Calculated properties

With PBEsol, we obtain for Ba₂LaPaO₆ in Fm3̄m, no. 225 an average volume per atom of 18.1 Å³/atom.
As measured, FePt (P4/mmm) has a volume of 13.80 Å³/atom (diffraction). Calculations on FePt in Pm-3m with revTPSS (remark: not the ground state) yield an average volume per atom of 13.8 Å³/atom.
In the lab, unstrained CdV2O6 (C2/m) shows a volume of 12.01 Å³/atom (diffraction). Calculations on brannerite-type CdV2O6 in C2/m (+2% biaxial strain in the (010) plane) with PBEsol yield an average volume per atom of 12.1 Å³/atom.
With MACE-MPA-0+D3(BJ) (machine-learned potential), we obtain for ordered ScIn₀.₅Al₀.₅O₃ in R3, no. 146 an average volume per atom of 11.2 Å³/atom.
With PBE, we obtain for Co6ZrSiGe5 in P-6m2 an average volume per atom of 13.2 Å³/atom.
With PBE, we obtain for Ti₂VCN₂ in P3̄m1, no. 164 (uniaxial [0001] strain of -0.8%) (remark: doubtful) an average volume per atom of 9.4 Å³/atom.
Measurements on unstrained CuAl2 (I4/mcm) find a volume of 14.96 Å³/atom (diffraction). With PBEsol, we obtain for copper dialuminide (CuAl₂) in I4/mmm, no. 139 (+1.2% isotropic strain within the (001) plane) an average volume per atom of 14.5 Å³/atom.
When unstrained Co3S4 (Fd-3m) is measured, the volume is 14.91 Å³/atom (diffraction). With RPBE, we obtain for spinel tricobalt tetrasulfide (+2.25% isotropic strain within the (001) plane) an average volume per atom of 15.3 Å³/atom.
Calculations on Al₅InN₆ in P2/m, no. 10 with WC yield an average volume per atom of 9.1 Å³/atom.
Calculations on ordered InGa₀.₅Al₀.₅O₃ in Cm, no. 8 with SevenNet-0 (machine-learned potential) yield an average volume per atom of 12.1 Å³/atom.
Calculations on Hg₂SnF₆ in P3̄1m, no. 162 with r2SCAN yield an average volume per atom of 16.6 Å³/atom.
Calculations on CuCo5S8 in F-43m with vdW-DF-C09 yield an average volume per atom of 14.4 Å³/atom.
With LDA, we obtain for In3Al3PAs5 in P3m1 (-3% biaxial strain in the (0001) plane) an average volume per atom of 23.4 Å³/atom.
With PET-OMat-S (machine-learned potential), we obtain for FeCoNi₂ in R3m, no. 160 (under an applied pressure of 3 GPa) an average volume per atom of 11.0 Å³/atom.
When MgAu (Pm-3m) at ambient pressure is measured, the volume is 17.48 Å³/atom (diffraction). With AM05, we obtain for B2 MgAu (under an applied pressure of 5 GPa) an average volume per atom of 16.5 Å³/atom.
Calculations on CaBGeN in P4/nmm, no. 129 with PET-OMAD-S (machine-learned potential) yield an average volume per atom of 13.8 Å³/atom.
Measurements on GaN5O14 (C2) find a volume of 12.78 Å³/atom (173 K, diffraction). With r2SCAN+D3(BJ), we obtain for GaN5O14 in I-4 an average volume per atom of 12.1 Å³/atom.
With BLYP, we obtain for ZrRuC in P6̄2m, no. 189 (+1.2% isotropic strain within the (112̄0) plane) an average volume per atom of 13.6 Å³/atom.
With PBE, we obtain for cobalt aluminide (CoAl) in C2/m, no. 12 (+1% isotropic strain within the (010) plane) an average volume per atom of 12.3 Å³/atom.
Calculations on TiBiFe₂O₆ in R3, no. 146 with PBEsol (remark: not the ground state) yield an average volume per atom of 11.5 Å³/atom.
Experimentally, Sc2O3 (Ia-3) has a volume of 11.92 Å³/atom (diffraction). With PET-OMat-S+D3(BJ) (machine-learned potential), we obtain for scandium oxide (Sc₂O₃) in R3̄c, no. 167 an average volume per atom of 11.7 Å³/atom.
With MACE-MPA-0 (machine-learned potential), we obtain for CrAl₃O₆ in R3, no. 146 an average volume per atom of 9.1 Å³/atom.
Experiment gives unstrained P3N5 (Imm2) a volume of 9.25 Å³/atom (diffraction). Calculations on γ-triphosphorus pentanitride in Imm2, no. 44 (-2.4% isotropic strain within the (001) plane) with LDA yield an average volume per atom of 8.7 Å³/atom.
Calculations on ordered W₀.₂Mo₀.₈C in Amm2, no. 38 (+0.8% isotropic strain within the (001) plane) with MACE-MPA-0 (machine-learned potential) yield an average volume per atom of 10.4 Å³/atom.